Simulation summary

crystal & space group & case & theory & remark & result & experiment \\
\hline
ordered Hf$_{0.375}$Ti$_{0.625}$Si & Pm & - & PBE & - & lattice constant a 6.709 Å; lattice constant b 3.709 Å; lattice constant c 10.21 Å; density 6.534 g/cm³; mean distance to the nearest neighbour 2.524 Å; β of the conventional cell 90.30 ° & - \\
GaNO$_{4}$ & I$\bar{4}$ & - & PBEsol & - & elastic constant C33 70.58 GPa; elastic constant C44 35.75 GPa & - \\
filled skutterudite CaOs$_{4}$Sb$_{12}$ & - & - & r²SCAN+D3(BJ) & doubtful & density of states within about 0.4 eV of the Fermi level 0.507 states/eV per atom & - \\
GeLiNiO$_{4}$ & Cmcm & - & r2SCAN & - & largest spin moment on one atom 1.380 μB & - \\
CaCu$_{5}$ & P6/mmm & - & SevenNet-0 (machine-learned potential) & - & volume 15 Å³ per atom & - \\
Co$_{4}$Si$_{10}$V & I4/mmm & - & PBE & - & net moment 0.0 μB per atom & - \\
Cd$_{4}$S$_{3}$Te$_{5}$Zn$_{4}$ & P3m1 & - & MACE-MPA-0 (machine-learned potential) & - & energy of formation -0.5 eV per atom & - \\
Cd$_{2}$F$_{6}$Hg & Immm & +2% isotropic strain within the (100) plane & LDA & - & energy relative to the unstrained cell 3.930 meV/atom; mean in-plane stress, positive in tension 2.470 GPa & - \\
Tl2As2SnS6 & P-3 & +2.4% biaxial strain in the (0001) plane & r2SCAN & - & energy relative to the unstrained cell 9.931 meV/atom; mean in-plane stress, positive in tension 2.523 GPa & - \\
SnS & Pnma & -2.4% biaxial strain in the (010) plane & GW (G0W0@PBE) & - & calculated smallest direct gap 0.862 eV & unstrained SnS (orthorhombic puckered-layer (Pmcn), Pnma): smallest direct gap = 1.28 eV (300 K, polarized reflection/transmission) \\
ordered Cd$_{0.5}$Zn$_{0.5}$Se & P3m1 & - & r2SCAN & - & calculated smallest direct gap 1.231 eV & Cd0.5Zn0.5Se (alloy, F-43m): band gap = 2.1 eV (experimental value quoted from Adachi's 2009 compilation) \\
ordered Ga$_{0.5}$Al$_{0.5}$N & R3m & - & PBE & - & mean electron mass 0.22 electron masses & - \\
ordered Sn$_{0.5}$Si$_{0.5}$O$_{2}$ & Pnc2 & - & SevenNet-0 (machine-learned potential) & doubtful: it relaxed to a cell whose proportions differ from the given one's by over 8% & lowest optical phonon at the zone centre (negative if imaginary) 131.9 cm⁻¹ & - \\
CaO$_{6}$SnSrTi & Pmmm & at 10 gigapascals & PBEsol & - & lattice constant a 3.897 Å; lattice constant b 5.487 Å; lattice constant c 5.503 Å; density 5.508 g/cm³; mean distance to the nearest neighbour 2.082 Å; shortest distance from Sr to its first shell of neighbours 2.743 Å & - \\
AlAsBN & P3m1 & - & LDA & doubtful & density of states within about 0.2 eV of the Fermi level 0.124 states/eV per atom & - \\
TiSiN2O & Cc & at 4 GPa & PBE0 & - & calculated smallest direct gap 4.771 eV & - \\